First-principles data

When Zn2BO4H (No. 4) is calculated with DFT-r2SCAN, the C46 is 24.9 GPa.

We ran r2SCAN+rVV10 on Sn3PtS8 (No. 166) and found that its u_rms,∥c(Pt, 298 K) is 0.104 Å, its r.m.s. amplitude of thermal vibration of Pt transverse to the c-axis at T = 298 K is 0.066 Å, its u_rms,∥c(Sn, 298 K) is 0.130 Å, its r.m.s. amplitude of thermal vibration of Sn transverse to the c-axis at T = 298 K is 0.077 Å, its u_rms,∥c(S, 298 K) is 0.111 Å and its r.m.s. amplitude of thermal vibration of S transverse to the c-axis at T = 298 K is 0.089 Å.

We ran DFT-r2SCAN on VAgAsO6 (No. 15) (remark: without LO-TO splitting) and found that its highest phonon wavenumber at q = 0 (without LO–TO splitting) is 735 cm-1.

When CuCd2P2O8 (No. 2) is calculated with DFT-r2SCAN, the average Cu vibrational frequency ω_av is 216 cm-1, the average Cd vibrational frequency ω_av is 123 cm-1, the average P vibrational frequency ω_av is 630 cm-1 and the average O vibrational frequency ω_av is 507 cm-1.

When Sr2PtO8H8 (No. 14) is calculated with DFT-r2SCAN, the Fröhlich coupling constant α for electrons is 7.13, the Fröhlich polaron coupling constant for holes is 11.5 and the effective longitudinal optical phonon frequency is 48 meV.

When ZnSr2AsN (No. 11) (at 600 kelvin) is calculated with DFT-r2SCAN, the upper cut-off frequency enclosing 50% of the integrated spectral thermal conductivity κ(ω) for 100 nm grains is 63 cm-1 and the upper cut-off frequency enclosing 90% of the integrated spectral thermal conductivity κ(ω) for 100 nm grains is 137 cm-1.

When D0a Ni3Nb (at 300 kelvin) is calculated with DFT-r2SCAN, the 50% quantile of the κ_L-weighted phonon frequency distribution is 124 cm-1 and the 90% quantile of the κ_L-weighted phonon frequency distribution is 210 cm-1.

When LaNi2As2 (P4/nmm) is calculated with DFT-r2SCAN, the temperature coefficient of resistivity at room temperature is 0.34 % per K, the resistivity ρ at T = 77 K is 11 μΩ·cm, the 300 K resistivity of a 8 nm line along the most conductive of the three axes is 73 μΩ·cm, the current-weighted average electron MFP ⟨ℓ⟩ at room temperature is 6.7 nm, the Drude lifetime τ_D at room temperature is 7.6 fs and the Wiedemann–Franz estimate of κ_e at room temperature is 15 W/(m K).

We ran HSE06 + spin-orbit coupling on electron carriers in gamma-germanium selenide and found that its thermopower at room temperature for a doping level of 1e+18 cm⁻³ is -405 μV K⁻¹, its thermopower at room temperature for a doping level of 1e+19 cm⁻³ is -319 μV K⁻¹, its thermopower at room temperature for a doping level of 1e+20 cm⁻³ is -137 μV K⁻¹ and its thermopower at room temperature for a doping level of 1e+21 cm⁻³ is -45 μV K⁻¹.

When electrons in Sr2TaN3 (C2/c) is calculated with HSE06 + spin-orbit coupling, the thermopower at 900 K for a doping level of 1e+18 cm⁻³ is -769 μV K⁻¹, the thermopower at 900 K for a doping level of 1e+19 cm⁻³ is -570 μV K⁻¹, the thermopower at 900 K for a doping level of 1e+20 cm⁻³ is -373 μV K⁻¹ and the thermopower at 900 K for a doping level of 1e+21 cm⁻³ is -180 μV K⁻¹.

When Cs2TlBiF6 (Fm-3m) is calculated with DFT-r2SCAN, the volume is 23 Å^3/atom. As measured, Cs2TlBiF6 (Fm-3m) has a volume of 23.01 Å³/atom (diffraction).

When P2S7 (No. 2) is calculated with r2SCAN+rVV10, the E_form is -0.2 eV atom⁻¹.